GaTaO4 (space group F-43m) by PBEsol => theoretical band gap 4.9 eV [lab value: GaTaO4 (P2/c): band gap = 4.61 eV (powder, diffuse reflectance)]
tetragonal Cs2TlVSe4 (space group #121), 0.5 GPa by HSE06 => theoretical band gap 2.4 eV